Calculated properties

[r2SCAN] Hf3N2O3 (Cmcm), uniaxial strain ∥ [100]: -1.5%: volume = 14 Å³ per atom
[PBE] GaAl3O6 (R3): calculated band gap = 4.9 eV [experimental value: GaAl3O6 (alloy, R-3c): band gap = 7.88 eV (film, XPS energy-loss onset)]
[SevenNet-0 (machine-learned potential)] NaBi2 (Fd-3m): volume = 35 Å³ per atom
[PBE] TaNBr (Cmmm), pressure: 4 GPa: volume = 17 Å³ per atom
[LDA] Ag2In3 (C2/m), pressure: 0.5 GPa (remark: doubtful: the k-mesh, or the interpolation on it, may be too coarse): density of states within about 0.2 eV of the Fermi level = 0.353 states/eV per atom
[r2SCAN] B2 MgSc, uniaxial strain ∥ [110]: -1%: lowest optical phonon at the zone centre (negative if imaginary) = 267.8 cm⁻¹
[PBEsol] LaZnSn (Ima2), uniaxial strain ∥ [010]: -0.8%: volume = 25 Å³ per atom
[PET-MAD-S 1.6 (machine-learned potential)] TaNb3P4 (Cmmm) (remark: doubtful: it relaxed to a cell whose proportions differ from the given one's by over 8%; without LO-TO splitting): top optical phonon = 361 cm⁻¹
[PBE] cubic lead(II) zirconate: mean electron mass = 0.28 electron masses
[PBEsol] hcp scandium (P6_3/mmc), pressure: 6 GPa: volume = 22 Å³ per atom [experimental value: Sc (P63/mmc) at ambient pressure: volume = 25.00 Å³/atom (diffraction)]
[PET-OMat-S (machine-learned potential)] MnPtNi2 (Pmmm), uniaxial strain ∥ [001]: -0.5%: volume = 13 Å³ per atom
[PBE+D3(BJ)] In3GaSe2S2 (P3m1): mean electron mass = 0.13 electron masses
[PBE] CoVSi2 (Pmmm): energy of formation = -0.3 eV per atom
[PET-OMat-S (machine-learned potential)] ZrTi4V2N7 (R3m), (0001)-plane biaxial strain: -1%: energy relative to the unstrained cell = 2.860 meV/atom, mean in-plane stress, positive in tension = -4.774 GPa
[PBEsol+U] CdZnSSe (P3m1), +2% biaxial strain in the (0001) plane: energy relative to the unstrained cell = 5.439 meV/atom, mean in-plane stress, positive in tension = 1.884 GPa
[PBEsol] Bi4PO4Br (C2/m): bulk modulus = 68 GPa